Crystal; Space group; Case; Theory; Remark; Result; lab value
BaIr2Ni; R3m; -; r2SCAN+SOC; -; cell volume per atom 23 Å³/atom; -
h-BN; P63/mmc; at 2 GPa; r2SCAN+rVV10; doubtful; c-axis κ_lat at 300 K 12.72 W/(m K); BN (hexagonal, P63/mmc) at ambient pressure: thermal conductivity = 3 W/(m K) (along c, approximate value)
Cs2NaAsCl6; Fm-3m; -; DFT (LDA); -; enthalpy of formation -1.7 eV atom⁻¹; -
CNZr3; R-3; -; SevenNet-l3i5 (machine-learned potential); -; enthalpy of formation -1.1 eV atom⁻¹; -
Bi2S2Te; C2/m; +1.5% uniaxial strain along [100]; PET-OMat-S+D3(BJ) (machine-learned potential); without LO-TO splitting; highest phonon wavenumber at q = 0 (without LO–TO splitting) 220 1/cm; -
BaPdO3; P63mc; -2.4% uniaxial strain along [11-20]; BLYP; -; cell volume per atom 16 Å³/atom; -
H6Hf2Te3Zr; Cm; -; hybrid DFT (HSE06); -; computed lowest direct band-gap energy E_dir 1.263 eV; -
L10 FePt; P4/mmm; +3% uniaxial strain along [100]; r2SCAN-L; -; "electronic density of states near the Fermi level (within about 0.2 eV) 0.700 states/eV per atom; mean Fermi speed 4.684 10⁵ m/s; spin polarization near the Fermi level -52.61 %; maximum atom-resolved spin moment 3.061 μB; uniaxial tensile stress (negative in compression) 7.061 GPa"; FePt (P4/mmm): ordered moment = 2.8 μB (for Fe, by neutron diffraction, on a bulk sample)
C3NZr4; P4/mmm; -; hybrid DFT (HSE06); -; electronic density of states near the Fermi level (within about 0.2 eV) 0.166 states/eV per atom; -
ScPdCu3Ni; R3m; -; PET-OMat-S (machine-learned potential); -; "G_VRH 56.93 GPa; Hill Young's modulus EH 150.6 GPa; Γ-point frequency of the computational cell's topmost phonon branch 343.6 1/cm; ScPdNi4–ScPdCu4 mixing energy (F-43m endmembers as reference) -18.14 meV per atom; Voigt-Reuss-Hill Poisson ratio ν_VRH 0.322; speed of sound (longitudinal, polycrystalline) 5.146 km s⁻¹"; -
AuZnZr2; P4/mmm; -; RPA@r2SCAN; doubtful: it includes the strain energy of another functional's geometry; enthalpy of formation -0.4 eV atom⁻¹; -
Cd2MgO6W; R3; +4.5% shear strain between [0001] and [11-20]; DFT (r2SCAN); -; "energy relative to the unstrained structure 5.148 meV per atom; shearing stress 3.156 GPa"; -
AlAuSe2; R-3m; -; SCAN; doubtful: it includes the strain energy of another functional's geometry; enthalpy of formation -0.6 eV atom⁻¹; -
GaSbO4; F-43m; -; MS-B86bl; -; conduction-band effective mass 0.28 m_0; -
Ir5Ru; Cmmm; +3% biaxial strain in the (001) plane; hybrid DFT (HSE06); -; min. optical phonon freq. at Γ (imag. as negative) 94.36 1/cm; -
FeSe3Ta; P2_1/m; -; rVV10; not the ground state; enthalpy of formation -0.5 eV atom⁻¹; -
La4O8Pt3; I4/mmm; on the lattice of La4Ni3O8; DFT (r2SCAN); -; electronic density of states near the Fermi level (within about 0.4 eV) 0.204 states/eV per atom; -
hexagonal indium mononitride; -; -0.8% uniaxial strain along [11-20]; AM05; "doubtful: the result may have an error that comes from the set-up or the analysis; without LO-TO splitting"; highest phonon wavenumber at q = 0 (without LO–TO splitting) 558 1/cm; InN (F-43m): highest zone-centre phonon = 457 cm⁻¹ (film, Raman scattering)
Ag2BGaS3Se; P1; -; DFT (r2SCAN); -; cell volume per atom 19 Å³/atom; -
Li2SbTe; Amm2; -; DFT (PBEsol); -; enthalpy of formation -0.4 eV atom⁻¹; -
ordered In0.2Al0.8P; Cm; -; SevenNet-l3i5 (machine-learned potential); -; compression modulus 75 GPa; -
AgPd2Zn; P4/mmm; -; DFT (r2SCAN); -; cell volume per atom 15 Å³/atom; -
CaCoGe2Ru; I-4m2; -; DFT (PBEsol); -; "elastic tensor component C33 164.3 GPa; elastic tensor component C44 56.57 GPa; direction-averaged ωp 3.679 eV; in-plane Drude plasma frequency 3.359 eV; intraband plasma energy for polarisation parallel to the c axis 4.248 eV; mean ρ0 × λ over crystal directions 14.59 10⁻¹⁶ Ω m²"; -
ordered MgSn0.5Ge0.5N2; Pmn2_1; -; PET-OMat-S (machine-learned potential); -; enthalpy of formation -0.5 eV atom⁻¹; -
hR24-tungsten triboride; -; -; PET-OMat-S (machine-learned potential); -; cell volume per atom 9 Å³/atom; -
Au4BiCa4Sb3; P-43m; -; SevenNet-0 (machine-learned potential); -; min. optical phonon freq. at Γ (imag. as negative) 37.93 1/cm; -
LaRh2Zn3; P6/mmm; -1% uniaxial strain along [1-100]; vdW-DF3-opt1; -; computed energy band gap 0.0 eV; -
AgGe2H6Na; Pm; -; TASK; -; conduction-band effective mass 0.51 m_0; -
Nb3Ru; Fm-3m; -; DFT (r2SCAN); -; "unit cell dimension a 6.431 Å; density ρ 9.482 g/cm3; average distance from each atom to its closest neighbor 2.785 Å; shortest Nb–neighbor distance in the first coordination shell 2.785 Å; maximum first-shell Nb–neighbour separation r_max 2.785 Å"; -
SSeTlY; P-6m2; -3.6% uniaxial strain along [0001]; LC-ωPBE; without LO-TO splitting; highest phonon wavenumber at q = 0 (without LO–TO splitting) 306 1/cm; -
ordered Cd0.125Zn0.875Se0.25Te0.75; Pmm2; +0.8% biaxial strain in the (010) plane; Stillinger-Weber (force field); -; cell volume per atom 28 Å³/atom; -
gamma-copper monobromide; F-43m; -; DFT (PBEsol); without LO-TO splitting; highest phonon wavenumber at q = 0 (without LO–TO splitting) 145 1/cm; highest zone-centre phonon = 138 cm⁻¹ (single crystal, 80 K, Raman)